Computed values

Mg3ZnO4 (Pmn21)
functional: r2SCAN+rVV10
magnetic moment: 0.00 μB/atom

LiGaSn2Se6 (Cc, monoclinic)
functional: HSEsol
electronic permittivity: 5.64
lowest optical vibration at Γ: 31 cm⁻¹
highest vibration at Γ, with the longitudinal shift: 282 cm⁻¹

ZnS (P6_222, hexagonal), temperature: 600, bands: hse06, doping: 20
functional: Boltzmann transport with scattering in proportion to the density of states (r2SCAN's bands fitted to HSE06's, with spin-orbit coupling)
Seebeck coefficient with 10²⁰ electrons per cm³ at 600 K, with scattering in proportion to the density of states: -13 μV/K
Seebeck coefficient with 10²⁰ holes per cm³ at 600 K, with scattering in proportion to the density of states: 97 μV/K

CsMgP (P4/nmm, tetragonal)
functional: r2SCAN+rVV10
density: 3.67 g/cm³
energy above competing phases: -156 meV/atom
cohesive energy: 2.87 eV/atom

Hf3CN2 (Immm, orthorhombic)
functional: the Boltzmann equation for a metal (r2SCAN, scaled by Ziman's formula, with PBEsol's spin-orbit correction)
phonon-limited resistivity at 77 K by Ziman's formula in r2SCAN, with any correction for spin-orbit coupling: 1.38 μΩ cm

Nd2NiSb4 (P-4m2, tetragonal)
functional: r²SCAN
formation energy: -0.90 eV/atom

Sc5Ru (C2/m)
functional: r²SCAN
magnetic moment: 0.00 μB/atom

ZnAl2O4 (R-3, rhombohedral)
functional: r2SCAN0
computed band gap: 6.59 eV

Ge3Sb4O12 (I-43d, cubic)
functional: Slack's formula on r2SCAN's elastic constants
lattice thermal conductivity at 300 K by Slack's formula: 5.1 W/(m K)

ZnAlPSe (R3m, rhombohedral)
functional: HSEsol
remark: without LO-TO splitting
highest zone-center phonon: 447 cm-1

rhombohedral GeSe (R3m)
functional: r2SCAN+rVV10
density: 5.49 g/cm³
cohesive energy: 3.57 eV/atom
lab value: GeSe (Pnma): density 5.6 g/cm³, cohesive energy 642 kJ/mol (heats of formation)

U2Ni3Si6 (Cmmm)
functional: r²SCAN
magnetic moment: 0.00 μB/atom

β-Mn2V2O7 (C2/m)
functional: r2SCAN+U
density: 3.84 g/cm³
energy above competing phases: -16 meV/atom
lab value: density 3.8 g/cm³ (thortveitite type, X-ray)

Y3ZrPd12 (P4/mmm, tetragonal)
functional: r²SCAN
volume: 16.9 Å³/atom

GdFeO3-type BiMnO3
functional: r²SCAN
largest atomic moment: 3.43 μB
magnetisation: 0.79 T
size of the spin polarisation at Fermi level: 100 %
lead of parallel spins over the best other order: 26 meV per magnetic atom
lab value: BiMnO3 (monoclinic perovskite, C2): ordered moment 3.2 μB (for Mn, 20 K, neutron powder diffraction); BiMnO3 (monoclinic perovskite, C2/c): saturation moment per atom 0.78 μB (ceramic, 5 K, magnetization)

Sc5GeS4 (I4/m, tetragonal)
functional: r2SCAN with the coupling to phonons
Sommerfeld coefficient γ in r2SCAN, with any correction for spin-orbit coupling: 14.21 mJ/(mol K²)

Zn3MnS4 (P3m1, trigonal), (11-20)-oriented surface
functional: r2SCAN+U
ionization potential: 6.28 eV

scheelite HfGeO4
functional: DD-RSH-CAM with spin-orbit coupling
computed excess of the least direct gap over the band gap by DD-RSH-CAM: 0.05 eV

CuInSnS4 (Imma)
functional: DD-r2SCANH with spin-orbit coupling
computed band gap: 1.35 eV
lab value: CuInSnS4 (alloy, Fd-3m): band gap 1.52 eV (UV-vis-NIR spectroscopy)

LiBC4N4 (P-43m, cubic)
functional: G₀W₀@r2SCAN
computed excess of the least direct gap over the band gap by G0W0, before the exciton: 0.12 eV

CaPr2Si2 (P4/mbm, tetragonal)
functional: r²SCAN
phonon-limited resistivity at 300 K along the best direction in r2SCAN: 58.02 μΩ cm
ratio of the highest to the lowest resistivity by direction in r2SCAN: 1.81
phonon-limited resistivity at 77 K by Ziman's formula in r2SCAN: 11.07 μΩ cm
rise of the phonon-limited resistivity with temperature at 300 K in r2SCAN: 0.361 % per K
Drude lifetime of the electrons at 300 K in r2SCAN: 16.2 fs
plasma energy in r2SCAN: 2.10 eV

Hf(CN2)2 (Pbcn)
functional: r²SCAN
Debye mean of the sound speeds: 2.39 km/s
highest sound speed in any direction: 8.17 km/s
lowest sound speed in any direction: 0.98 km/s
acoustic impedance of a polycrystal: 17.9 MRayl
least lattice thermal conductivity at 300 K by Cahill's model: 0.74 W/(m K)

Mg4ZnO5 (I4/m, tetragonal)
functional: vdW-DF3-opt2
magnetic moment: 0.00 μB/atom

pseudobrookite Fe2TiO5
functional: Boltzmann equation in r2SCAN+U
remark: without scattering by spins
ratio of the best direction's lattice thermal conductivity to the worst's at 300 K by the Boltzmann equation in r2SCAN+U: 1.38
lattice thermal conductivity in its worst direction at 300 K by the Boltzmann equation in r2SCAN+U: 8.12 W/(m K)
mean lattice thermal conductivity in r2SCAN+U at 300 K: 9.43 W/(m K)